## TiCu4 (Pnma)
PET-MAD-S 1.6 (machine-learned potential) results
formation enthalpy: -0.1 eV per atom
lab value: formation enthalpy = -27.65 kJ/mol (calorimetry)